{"formula": "erbium iridium silicide ErIrSi", "sg": "Pnma", "xc": "DFT-r2SCAN", "unscreened plasma frequency [eV]": 2.70, "rms electron group velocity at E_F [×10⁵ m/s]": 3.99, "λ × ρ_0 [×10⁻¹⁶ Ω m²]": 28.2, "lowest free-carrier plasma energy [eV]": 2.21, "max. plasma freq. [eV]": 3.11, "ρ × λ (best axis) [×10⁻¹⁶ Ω m²]": 21.2}
{"formula": "intermetallic Y3Pd8Zn", "sg": "R3m", "xc": "DFT-r2SCAN", "Pd–Pd nearest-neighbor distance [angstrom]": 2.66, "nearest-neighbour bond length d(Pd–Zn) [angstrom]": 2.79, "nearest-neighbour bond length d(Y–Pd) [angstrom]": 2.95}
{"formula": "plutonium boride PuB2", "sg": "P6/mmm", "xc": "DFT-r2SCAN", "volume [A^3/atom]": 11.8, "experimental value": "volume = 11.57 Å³/atom (diffraction)"}
{"formula": "manganese rhodium selenide Mn3Rh2Se8", "sg": "C2/m", "xc": "r2SCAN shifted to the HSE06 gap", "refractive index at 589 nm normal to the bc plane": 3.82, "refractive index for 589 nm light polarised parallel to the b-axis": 3.62, "refractive index along the c axis at 589 nm": 3.35}
{"formula": "rubidium lithium beryllium iodide RbLiBeI4", "sg": "P2_1/m", "xc": "r2SCAN+rVV10", "ΔH_f [eV atom⁻¹]": -1.15}
{"formula": "RuLaO4F", "sg": "C2/m", "xc": "DFT-r2SCAN", "nearest-neighbour bond length d(Ru–O) [angstrom]": 1.73, "nearest-neighbour bond length d(La–F) [angstrom]": 2.33}
{"formula": "CaPtP2", "sg": "P2/m", "xc": "DFT-r2SCAN", "ΔH_f [eV atom⁻¹]": -1.02}
{"formula": "barium silver titanium fluoride BaAg2TiF8", "sg": "P2/m", "xc": "DFT-r2SCAN", "nearest-neighbour bond length d(Ti–F) [angstrom]": 1.87, "nearest-neighbour bond length d(Ag–F) [angstrom]": 2.37, "nearest-neighbour bond length d(Ba–F) [angstrom]": 2.61}
{"formula": "intermetallic Pd6Zn3In", "sg": "P2_1/m", "xc": "DFT-r2SCAN", "ρλ figure of merit along the worst transport axis [×10⁻¹⁶ Ω m²]": 17.4}
{"formula": "lanthanum gold germanide La4Au3Ge", "sg": "Pmm2", "xc": "DFT-r2SCAN", "ΔH_f [eV atom⁻¹]": -0.89}
{"formula": "intermetallic Sc5Co4Rh", "sg": "P4/mmm", "xc": "DFT-r2SCAN", "elastic stiffness C11 [GPa]": 212, "elastic stiffness C12 [GPa]": 60.0, "elastic stiffness C13 [GPa]": 55.2, "elastic stiffness C33 [GPa]": 216, "elastic stiffness C44 [GPa]": 56.4, "elastic stiffness C66 [GPa]": 69.2}
{"formula": "BiBO3", "sg": "P2_1/c", "xc": "DFT-r2SCAN", "Pugh ratio (K/G)": 1.88, "longitudinal sound velocity [km s⁻¹]": 3.97, "transverse elastic wave velocity v_t [km s⁻¹]": 2.22, "average sound velocity [km s⁻¹]": 2.47, "Debye characteristic temperature [K]": 311, "minimum lattice thermal conductivity [W m-1 K-1]": 0.84}